Calculated properties

Crystal  Space group  System  expt.  Method  Remark  Result
GaBNP  No. 187  uniaxial strain ε = +0.8% along [11$\bar{2}$0]  -  PBEsol+D3  -  strain energy 0.987 meV atom⁻¹; uniaxial stress (+ tensile, − compressive) 2.859 GPa
VPtS$_{2}$Se$_{2}$  -  2D slab  -  HSE06  -  magnetic moment per atom 0.2 Bohr magnetons per atom
ordered Si$_{0.5}$Ge$_{0.5}$  No. 156  -  -  RPBE  -  cell volume per atom 23 A^3/atom
alpha-trilithium hexahydroaluminate  -  under uniaxial strain of +3% in the [0001] direction, other dimensions fixed  unstrained Li3AlH6 (R-3): highest zone-centre phonon = 1604 cm⁻¹ (Raman)  PBEsol  without LO-TO splitting  maximum zone-center phonon frequency (no LO-TO splitting) 1596 cm^-1
Cu$_{6}$SeTe$_{5}$  No. 8  -  -  PBEsol  -  N(E) within ~0.4 eV of E$_{F}$ 0.384 states/eV per atom
HfSSe  No. 11  uniaxial strain ε = +1.6% along [001]  -  HSE06  -  theoretical E$_{gap}$ 1.3 eV
Na$_{2}$MgPb  No. 194  -  volume = 28.75 Å³/atom (293 K, diffraction)  TPSS  -  cell volume per atom 29 A^3/atom
HfPtS2Se2  -  sheet, +3.2% biaxial strain in its plane  -  r2SCAN  doubtful  directional harmonic mean hole mass ⟨1/m$_{h}$*⟩⁻¹ 0.552 m_0; strain energy 18.44 meV atom⁻¹
ordered Na$_{0.5}$Li$_{0.5}$Cl  No. 123  -1.5% biaxial strain parallel to (001)  -  PBE  -  cell volume per atom 20 A^3/atom
RbLiNb$_{2}$O$_{6}$  No. 155  -  -  PBEsol  -  theoretical smallest direct gap 1.559 eV
HCdSCl  No. 186  -  -  PBE  -  volumetric mass density 3.357 g/cm³; mean nearest-neighbor separation 2.040 Å; lattice constant a 4.116 Å; lattice parameter c 12.20 Å; average distance from the S site to its first coordination shell 1.353 Å
In$_{10}$SbP$_{3}$As$_{6}$  No. 1  [001]–[100] shear strain: +4.5%  -  PBE0  doubtful: the step to a band edge, which was taken from another method's bands, may not hold here  theoretical E$_{gap}$ 1.2 eV